{"formula": "cubic FeCo2Si", "sg": "Fm-3m", "observed": "ordered moment = 2.6 μB (L2_1 full Heusler, for Fe, 300 K, XMCD at L2)", "xc": "DFT (PBE)", "average band velocity magnitude at EF [10⁵ m/s]": 3.064, "largest on-site spin moment [Bohr magnetons]": 2.772}
{"formula": "rhombohedral Cd2PbGeO6", "sg": "R3", "xc": "HSE06 hybrid DFT", "theoretical band gap [eV]": 1.33}
{"formula": "cubic strontium titanium trioxide", "observed": "highest zone-centre phonon = 546 cm⁻¹ (cubic perovskite, earlier experimental reports)", "xc": "DFT (PBEsol)", "remark": "without LO-TO splitting", "highest-frequency Γ mode without LO–TO splitting [cm⁻¹]": 533}
{"formula": "ZrHf3Si4", "sg": "Pm", "xc": "DFT (PBE)", "shortest Zr–X distance (X in the first shell) [Å]": 2.724, "largest Zr–ligand distance in the first coordination shell [Å]": 2.911}
{"formula": "tetragonal NaSr2Ta3O10", "sg": "P4/mmm", "xc": "r2SCAN meta-GGA", "mean atomic volume [Å³/atom]": 14.5}
{"formula": "beta-copper(II) diphosphate", "case": "+1% isotropic strain within the (100) plane", "observed": "unstrained Cu2P2O7 (C2/c): density = 4.15 g/cm³", "xc": "DFT (PBEsol)", "remark": "not the ground state", "unit cell dimension a [Å]": 6.957, "lattice parameter b [Å]": 8.207, "lattice parameter c [Å]": 4.633, "calculated density [g/cc]": 4.051, "mean nearest-neighbour (NN) spacing [Å]": 1.605, "shortest Cu–X distance (X in the first shell) [Å]": 1.916}
{"formula": "orthorhombic GeSi2O6", "sg": "C222", "case": "at p = 2 GPa", "xc": "DFT (PBEsol)", "mean atomic volume [Å³/atom]": 14.4}
{"formula": "hexagonal CoAs6Te2", "sg": "P-62m", "xc": "DFT-LDA", "remark": "doubtful", "D(EF) [states/eV per atom]": 0.589}
{"formula": "orthorhombic FeIrP", "sg": "Amm2", "case": "-1% isotropic strain within the (001) plane", "xc": "DFT (PBE)", "largest on-site spin moment [Bohr magnetons]": 2.359, "ΔE vs. the undeformed cell [meV atom⁻¹]": 1.885, "mean in-plane stress σ∥ (positive = tensile) [GPa]": -2.434}
{"formula": "cubic barium boride", "sg": "Pm-3m", "observed": "volume = 11.11 Å³/atom (diffraction)", "xc": "DFT (PBE)", "mean atomic volume [Å³/atom]": 11.2}
{"formula": "trigonal RuVCN", "sg": "P3m1", "case": "fixed RuMoCN cell", "xc": "PBE+SOC", "average DOS within approximately ±0.2 eV of the Fermi level [states/eV per atom]": 0.664}
{"formula": "tetragonal CaPbTi2O6", "sg": "P4mm", "case": "at p = 10 GPa", "xc": "DFT (PBE)", "dilatation ΔV/V [%]": -13.41}